Simulation summary

Formula	Symmetry	Theory	V/N [A^3/atom]	lab value
PtNi₂	P1	r²SCAN	12.4	-
SrMg2Sn	P4/nmm	r²SCAN	29.8	-
Ba₇SiO₁₃B₃Br	P6₃mc	r²SCAN	16.4	volume 16.14 Å³/atom (296 K, diffraction)
Al₅Ni₂VTi₂	P4/mbm	r²SCAN	14.4	-
MnMg₁₄CuO₁₆	P4/mmm	r2SCAN+U	9.4	-
AuVNb	Fmm2	r²SCAN	16.3	-
OsTi₃Se₈	C2/m	r2SCAN+rVV10	21.4	-
Fr₂SeCl₄	I4/mmm	r2SCAN+rVV10	38.3	-
NiSr₂Ba	Pnna	r²SCAN	44.2	-
cuprite-type silver oxide	-	r²SCAN	17.9	volume 17.50 Å³/atom (diffraction)
Y3Mg4Cu2	C2/m	r²SCAN	23.8	-
YAu2Al2	P4/nmm	r²SCAN	19.5	-
Zn₆Au₆Ca	Immm	r²SCAN	16.7	-
BiYO₄	I4₁/a	r²SCAN	13.2	-
BaHgGeS4	Ama2	r2SCAN+rVV10	26.5	-
MnInAlF6	P312	r2SCAN+U	16.0	-